Crystal; Symmetry; Case; Method; Remark; Result; measured
TaSi2 (10-11); P6422, No. 181; outer planes as cut: TaSi/Si/Si/Si at depths of 0.0/0.5/1.1/1.2 Å; r2SCAN+rVV10//rev-vdW-DF2; not checked against measurements; work function Φ 4.1 eV; TaSi2 (P6422): work function 4.75 eV
low-density amorphous InGaZnO4 (5.53 g/cm³); -; "O atom (bonded to 2 In, 1 Ga and 1 Zn; 3.56 Å from the defect) at an O vacancy (charge +2; the missing O was bonded to 3 In and 1 Ga; nearest metals In at 1.7 Å, Ga at 2.5 Å, In at 2.5 Å, In at 2.6 Å and Zn at 3.0 Å)"; DFT (r2SCAN); "not checked against measurements; a learned potential made the glass; includes a lasting rearrangement of the glass; without the cell's charged background, about 0.2 eV higher per unit of positive charge; with the core hole its sign may differ"; "initial-state O 1s core-level shift (CLS) from the mean O binding energy in the defect-free film 0.10 eV; O 1s BE shift (initial state only, same atom, defective minus pristine) -0.22 eV"; -